Computed values

CdZnSSe (P-4m2, No. 115), S-site Te (Te_S), 1 in every 8 substituted | DFT-PBEsol | calculated widest band gap in the vicinity of the Fermi level: 0.863 eV | calculated occupied-unoccupied gap: 0.863 eV [measured: Cd0.5Zn0.5S0.5Se0.5 (wurtzite, P63mc): band gap 2.43 eV (film, 300 K, optical transmission)]
Sc2S2BrI (Pmm2, No. 25), 2D sheet, thickness 1 layer | DFT (LDA) (remark: doubtful) | valence band maximum below the vacuum level: 6.4 eV
SrMg5Pd2 (010) surface (Immm, No. 71), 4.1 Å thick film | DFT-PBEsol (remark: doubtful) | density of states within about 0.2 eV of the Fermi energy: 0.502 states/eV per atom
BaCuSi (11-20) surface (P-6m2, No. 187), 6.2 Å thick film | AM05 (remark: doubtful: it includes the strain energy of another functional's geometry) | surface energy γ: 0.9 J/m^2
RbCaSb (P4/nmm), (100) surface, 10.7 Å film | hybrid DFT (HSE06) | calculated direct gap Eg,dir: 1.700 eV
TiAgCuAl9 (P4mm, No. 99) | HSEsol | density of states within about 0.4 eV of the Fermi energy: 0.343 states/eV per atom
CoNi3Pt4Se16 (P1, No. 1) | DFT-PBEsol | density of states within about 0.4 eV of the Fermi energy: 0.373 states/eV per atom
InGa3Al2As6 (C2), Tl substituting for Ga (site 1 of 2), 1 in 12 | AM05 (remark: doubtful: it includes the strain energy of another functional's geometry) | substitution energy: 1.0 eV
Ga3AlP2As2 (Cmm2) | HISS | calculated widest band gap in the vicinity of the Fermi level: 2.179 eV | calculated occupied-unoccupied gap: 2.179 eV
tantalum triselenide (P2_1/m, No. 11), Ta-site Pt (Pt_Ta) (site 2 of 2), 1 in every 8 substituted | MACE-MPA-0 (machine-learned potential) (remark: doubtful: it includes the strain energy of another functional's geometry) | substitution energy: 2.7 eV
Nb15In (Pm-3m) | SOGGA | density of states within about 0.4 eV of the Fermi energy: 1.133 states/eV per atom
Ta4MoSe10 (Cm, No. 8), Ta-site Bi (Bi_Ta) (site 3 of 4), 1 in every 12 substituted | rev-vdW-DF2 (remark: doubtful: it includes the strain energy of another functional's geometry) | substitution energy: 3.8 eV
La2FeSnO6 (11-20) surface (R-3, No. 148), 11.6 Å thick film | PET-OMat-S (machine-learned potential) (remark: not the ground state) | surface energy γ: 0.8 J/m^2
Ag2Se3STa2O14 (Pm) | HSE06+D3 | mean bond length at the Se site for 3-fold coordination: 1.708 Å | mean bond length at the S site for 3-fold coordination: 1.536 Å
Sr2ScZrO6 (P2_1/c, No. 14) | DFT (r2SCAN) | average volume per atom: 14 Å3/atom
InAl3As3Sb (P3m1), (11-20) surface, 6.2 Å film | DFT (r2SCAN) | calculated direct gap Eg,dir: 1.086 eV
La3GeS2 (P-3m1, No. 164) | DFT (r2SCAN) | density of states within about 0.4 eV of the Fermi energy: 0.427 states/eV per atom
TiCoIr (Imma) | DFT-PBEsol | calculated band-gap energy: 0.0 eV
SrAu2Al2 (100) surface (P4/nmm, No. 129), 8.9 Å thick film | WC (remark: doubtful: it includes the strain energy of another functional's geometry) | surface energy γ: 1.1 J/m^2
CaMn2NAs (Cmcm, No. 63), neutral As vacancy defect (Vac_As), 30-atom supercell, elemental reference states | SevenNet-0+D3(BJ) (machine-learned potential) | formation energy: 2.4 eV
Ba2Al (010) surface (C2/m, No. 12), 9.1 Å thick film | MS-B86bl | density of states within about 0.2 eV of the Fermi energy: 1.179 states/eV per atom
Cd3Hg2ZnS6 (P3m1), neutral Cd vacancy (site 3 of 3), 48-atom cell | hybrid DFT (HSE06) (remark: doubtful: the run may have ended in a false, metastable or unconverged electronic or spin state) | calculated widest band gap in the vicinity of the Fermi level: 1.278 eV | calculated occupied-unoccupied gap: 0.000 eV
LiSrSb (P4/nmm, No. 129) | DFT-PBEsol | B0: 36 GPa
In4Ga3AlP8 (Cm, No. 8), neutral Ga vacancy defect (Vac_Ga) (site 1 of 2), 32 atoms/cell | DFT-PBEsol (remark: doubtful: the moment doesn't fit the electron count, so bands are partly filled on this k-mesh) | net spin magnetic moment per cell: 0.865 Bohr magnetons | largest local magnetic moment (spin contribution): 0.224 Bohr magnetons
ScZrRu2 (Fm-3m, No. 225), neutral Sc vacancy defect (Vac_Sc), 32-atom supercell, elemental reference states | DFT-PBEsol | formation energy: 5.1 eV
Zn3Cd5S8 (Pm, No. 6) | Stillinger-Weber (force field) | aggregate shear-wave velocity VS: 2.754 km s⁻¹ | elastic-constant Debye temperature TD: 322.1 K
CaMg11Pd (C2/m) | DFT-PBEsol | ΔHf: -0.1 eV per atom
LaCuGe2 (Cmcm, No. 63) | hybrid DFT (HSE06) | density of states within about 0.2 eV of the Fermi energy: 0.198 states/eV per atom
Zn12In (I4/mmm, No. 139) | PET-OMat-S (machine-learned potential) (remark: doubtful: it relaxed to a cell whose proportions differ from the given one's by over 8%) | ΔHf: 0.0 eV per atom
fcc gold, Rh at a substitutional site (Rh_Au), 1 in every 27 substituted | WC (remark: doubtful) | density of states within about 0.4 eV of the Fermi energy: 0.314 states/eV per atom
La2AgCu (110) surface (P4/mmm, No. 123), 10.5 Å thick film | r2SCAN+SOC | work function: 2.8 eV
CoPt2Ni3 (P-3m1), (10-10) surface, 9.1 Å film | DFT (r2SCAN) | surface energy γ: 1.9 J/m^2